DFT results

crystal & space group & system & theory & remark & result & experimental value \\
\hline
hafnia & No. 61 & - & PBE0@PBE & - & theoretical minimum direct energy gap 6.566 eV & HfO2 (monoclinic, P21/c): smallest direct gap = 5.61 eV (powder, 300 K, diffuse reflectance) \\
GeSi₂(112̄0) & No. 156 & 5.9-Å-thick slab passivated with hydrogen & PBE & - & EA 3.02 eV & - \\
pseudobrookite magnesium dititanate & - & neutral Mg vacancy, 48-atom supercell & PBE & - & total magnetization of the cell 1.96 μ_B; highest spin magnetic moment among all atomic sites 0.206 μ_B & - \\
In₃Al₃P₂Sb₄ & No. 156 & neutral Al antisite on the In site (site 1 of 3), 36-atom supercell & r²SCAN & - & average outward relaxation of the first-neighbor shell around the defect -0.145 Å; maximum host-atom displacement Δr_max 0.164 Å & - \\
cuprite-type silver(I) oxide & No. 224 & neutral Ag vacancy, 48-atom cell, Ag-rich growth conditions & optB88-vdW & doubtful: it includes the strain energy of another functional's geometry & E_form -0.14 eV & - \\
B3As2Sb & P3m1 & (11-20) surface, 3.5 Å film & PW91 & doubtful: it includes the strain energy of another functional's geometry & E_surf 0.89 J m-2 & - \\
Co₃Si₂ (cobalt silicide) & No. 187 & (112̄0) surface, 7.5 Å thick & MACE-MPA-0 (machine-learned potential) & - & E_surf 1.80 J m-2 & - \\
InGaPAs & No. 160 & neutral Ga antisite on the In site, 28 atoms per supercell, pure elements as reference & PBE+D3(BJ) & doubtful: it includes the strain energy of another functional's geometry & E_form -0.25 eV & - \\
ScAlN2 & I41/amd & (001) surface, 8.3 Å film & MACE-MPA-0 (machine-learned potential) & - & E_surf 1.36 J m-2 & - \\
MoSeTe & P3m1 & - & HSE06@PBE & - & theoretical bandgap energy 0.62 eV & - \\
As4S3Se3 & - & sheet & PBE & doubtful & EA 4.35 eV & - \\
chalcostibite CuSbS2 & Pnma & (100) surface, 15.0 Å film & r²SCAN & - & EA 4.81 eV & CuSbS2 (Pnma): electron affinity = 3.43 eV (XPS) \\
GeSb2SeTe3 & R3m & sheet, 1 layer & LDA & doubtful & VBM depth below vacuum 4.67 eV & - \\
Cd₅STe₄(112̄0) & No. 160 & 4.5 Å thick & PBEsol & - & EA 3.49 eV & - \\
Mo₂SSeTe₂ & No. 156 & neutral Se antisite on the Te site (site 2 of 2), 24-atom supercell & PBE+D3(BJ) & - & theoretical largest gap near E_F 0.457 eV; theoretical HOMO-LUMO energy gap ΔE_HL 0.457 eV & - \\
RuS2 & Pnnm & - & r²SCAN & - & a-axis length 4.564 Å; unit cell dimension b 5.648 Å; c-axis length 3.579 Å & - \\
Ga2BAs3 & Imm2 & - & PBE & - & a-axis length 3.821 Å; unit cell dimension b 11.52 Å; c-axis length 5.513 Å; density 5.133 g/cm³; mean nearest-neighbor separation 2.236 Å; minimum atomic pair distance r_min 2.094 Å & - \\
V₂TaNbO₈ (vanadium tantalum niobium oxide) & No. 21 & - & SCAN & doubtful: it includes the strain energy of another functional's geometry & energy of mixing ΔE_mix (reference states: VNbO₄ and VTaO₄, both in space group I4̄m2) 1.330 meV per atom & - \\
MoSi4C5 & R3m & N substituting for C (site 1 of 5), 6.67% N & GFN1-xTB (tight binding) & doubtful: the average over energy may be far from the value at the Fermi level itself, and can even change the other way & DOS within ~0.4 eV of E_F 0.311 states/eV per atom & - \\
Al₆As₃SbP₂ & No. 8 & - & PBEsol & - & G_VRH 39.13 GPa; VRH-averaged elastic modulus E 99.58 GPa; highest zone-center phonon frequency of the computed cell 421.0 1/cm; energy of mixing ΔE_mix (reference states: Al₂AsSb and Al₂AsP, both in space group R3m) 0.225 meV per atom & - \\
Cd4TeS3 & P-43m & Br substituting for S, 1 in 12 & TPSS & - & theoretical largest gap near E_F 0.853 eV; theoretical HOMO-LUMO energy gap ΔE_HL 0.000 eV & - \\
ZnHg₃Te₄ (zinc mercury telluride) & No. 215 & - & PBEsol+D3(BJ)-ATM & - & volume 31.7 Å³ per atom & - \\
InAl₄P₅ (indium aluminum phosphide) & No. 160 & - & PET-OMAD-S+D3(BJ) (machine-learned potential) & - & minimum optical phonon frequency ω_min at the Γ point (imaginary modes negative) 46.71 1/cm & - \\
RbNaLi₂O₂ (rubidium sodium lithium oxide) & No. 31 & (100) surface, 5.2 Å thick & HSE06@PBE & - & VBM depth below vacuum 3.94 eV & - \\
B4 magnesium oxide & - & - & mBJ & - & theoretical largest gap near E_F 5.787 eV; theoretical HOMO-LUMO energy gap ΔE_HL 5.787 eV & MgO (Fm-3m): band gap = 7.77 eV \\
β-gallium(III) oxide(110) & No. 12 & 6.0 Å thick & PBE & doubtful: the cells may differ in a second way, such as a distortion that only some of them made, so their differences needn't come from the stated change & mean nearest-neighbor separation 1.856 Å; minimum atomic pair distance r_min 1.796 Å & - \\
full-Heusler MnNi₂Sb(110) & - & 6.3 Å thick & PBEsol & - & DOS within ~0.2 eV of E_F 0.711 states/eV per atom; spin polarisation near the Fermi level -15.39 %; highest spin magnetic moment among all atomic sites 3.775 μ_B & - \\
Co2AlFe & P4/mmm & - & PBE & - & volume 11.6 Å³ per atom & - \\
Al4Sb3P & P-42m & neutral Sb interstitial, under -1% of biaxial strain in the (001) plane, 32-atom cell, from the pure elements & PET-OMat-S (machine-learned potential) & - & E_form 3.00 eV & - \\
Cr₆Cu₂CN & No. 225 & - & MACE-MPA-0 (machine-learned potential) & - & Debye temperature from elastic constants 553.9 K & - \\
Mo₄STe₇ & No. 156 & substitutional Sn impurity at the Mo site (site 2 of 4), 1 in every 12 substituted & LDA & - & total magnetization of the cell 0.000 μ_B; highest spin magnetic moment among all atomic sites 0.000 μ_B & - \\
Al₃GaN₄ (aluminum gallium nitride) & No. 221 & substitutional Zn impurity at the Ga site, 1 in every 4 substituted & PBE & doubtful: it includes the strain energy of another functional's geometry & substitution energy E_sub 1.64 eV & - \\